Calculated properties

formula  space group  system  lab value  method  volume [Å³ per atom]
trigonal Ca2PdAu3In2  #156  -  -  DFT (LDA)  20.7
monoclinic Ag2CO3  #11  [100] axis strained uniaxially by +1.5%  unstrained Ag2CO3 (P21/m): volume = 12.57 Å³/atom (diffraction)  LAK  13.3
orthorhombic Au9Zn2Cu  #65  -  -  DFT (PBEsol)  16.0
monoclinic La2Co2CSi2  #12  -  -  DFT (PBEsol)  16.9